Computed values

* MnAl4O8 in P2_1/c, no. 14: HSE06 V/N 9 Å³ per atom
* Cu4O in P2/m, no. 10: r2SCAN V/N 11 Å³ per atom
* Pt4Ge5 in Pmn2_1, no. 31: r2SCAN V/N 17 Å³ per atom
* Ti8OsCu2Te in C2/m: HSE06+D3 V/N 15 Å³ per atom
* Sc2FeCo in I4/mmm: r2SCAN V/N 16 Å³ per atom
* Li9MnF10 in Cmmm: HSE06 V/N 9 Å³ per atom
* Ta4Mn5CoAl2 in C2/m, no. 12: r2SCAN V/N 14 Å³ per atom
* FePd2Al3 in P-3m1: r2SCAN V/N 14 Å³ per atom
* ordered K0.25Na0.75O2 in C2/m, no. 12: r2SCANh V/N 14 Å³ per atom
* WBi3 in Cmce, no. 64: r2SCAN+rVV10 V/N 29 Å³ per atom
* Bi2FePdO6 in P1: r2SCAN+U+rVV10 V/N 13 Å³ per atom
* SrTi2H6 in P-1, no. 2: r2SCAN V/N 11 Å³ per atom
* Ti2(CN2)3 in R-3c, no. 167: r2SCAN V/N 12 Å³ per atom
* Mg2Ga2O5 in P2: r2SCAN V/N 10 Å³ per atom
* CaNiN2 in Pccm, no. 49: r2SCAN V/N 18 Å³ per atom
* B2 FeRh: r2SCAN V/N 13 Å³ per atom; vs lab value: volume 13.41 Å³/atom (diffraction)